Computed values

Calculations on Zn3CdSe2Te2 (space group P-4m2, No. 115) with MACE-MPA-0 (machine-learned potential) yield a B_0 of 46 GPa.

With LDA, we obtain for Al2In2N3As (space group Cm, No. 8) (-2.4% axial strain in the [010] direction) an average volume per atom of 14.8 Å³/atom.

With r2SCAN, we obtain for orthorhombic MnLaO3 ((001) in-plane biaxial strain of -0.8%) a unit cell dimension a of 5.494 Å, a cell parameter along the b axis of 7.776 Å, a c-axis lattice parameter of 5.580 Å, a mass per unit volume of 6.739 g/cm3, an average distance from each atom to its closest neighbor of 2.074 Å and a smallest first-neighbour distance of lanthanum of 2.417 Å. In the lab, MnLaO3 (orthorhombic perovskite, Pnma) shows a = 5.539 Å (powder, a, setting, neutron PDF refinement, on the paper's own axes). In the lab, unstrained MnLaO3 (pseudocubic distorted perovskite, Pnma) shows a density of 6.89 g/cm³ (calculated from crystal structure).

With B3LYP, we obtain for Ga4ScYN6 (space group Cm, No. 8) (+1.6% (100) biaxial strain, out-of-plane dimension fixed) a calculated min. direct gap of 4.189 eV.